Calculated properties

Ge2 Hf3 in P4/mbm, shear strain of +2.25% between the [001] and [110] directions; HSE03+SOC; calculated band gap Eg 0.00 eV [measured: unstrained Ge2 Hf3 (P4/mbm): band gap 0 eV (metallic, no gap)]
C3 Sc1 Tl3 in P6_3/mmc; hybrid DFT (HSE06); calculated band gap Eg 0.00 eV
C6H14N4O4Te2 in P-1, at 2 GPa; HSE06+D3(BJ); calculated band gap Eg 2.39 eV
Al1 La1 O3 in P2_1/m; hybrid DFT (HSE06); calculated band gap Eg 5.91 eV [measured: Al1 La1 O3 (perovskite): band gap 5.6 eV (d-state bandgap)]
Al3 In1 Se2 Te4 in Imm2; DFT (PBEsol); calculated band gap Eg 0.00 eV
Pd1 Ta4 in I4/m, at 7.5 GPa; hybrid DFT (HSE06); calculated band gap Eg 0.00 eV
Mn3 Pd7 in C2/m, spin-restricted; DFT (r2SCAN); calculated band gap Eg 0.00 eV
orthorhombic Sb2Se3; vdW-DF3-opt2; calculated band gap Eg 0.79 eV [measured: band gap 1.2 eV (orthorhombic, 0 K, approximate)]
IrMn2Al3 in P4/mmm; DFT (LDA); calculated band gap Eg 0.00 eV
Cs1 H8 Pd2 Rb3 in P-4, at 1 GPa; DFT (PBEsol); calculated band gap Eg 3.03 eV
NiAl4 in I4/m, +2.4% biaxial strain in the (001) plane, other dimensions held; hybrid DFT (HSE06); calculated band gap Eg 0.00 eV
Fe1 W4 in I4/m, using the Cr4Fe cell parameters; BLYP; calculated band gap Eg 0.00 eV